DFT results

[rVV10] C6H4BCl3N2Se [C2/m, no. 12]: calculated Eg = 1.5 eV
[HSE] ordered Mg2Sn0.5Si0.5O4 [P3m1, no. 156], +2% [1-100] uniaxial strain, lateral dimensions fixed: calculated Eg = 4.7 eV
[HSE06+D3(BJ)] BrI [Cmcm, no. 63], optimized starting from the Cmc2_1 phase: calculated Eg = 1.7 eV
[PBEsol+DMFT] Ru2V2CN3 [Cmmm], on the lattice of Ti2V2CN3: calculated Eg = 0.0 eV
[r²SCAN] ZrTiSi2 [Pmm2], at 3 GPa: calculated Eg = 0.0 eV
[HSE] double perovskite barium nickel tungstate: calculated Eg = 3.9 eV; vs observed: band gap = 3.2 eV (powder, UV-visible diffuse reflectance)
[DFT-LDA] Zr2Cu3AgSn4 [C222, no. 21]: calculated Eg = 0.0 eV
[vdW-DF2] BiSb3As4Se4 [Cm, no. 8]: calculated Eg = 0.0 eV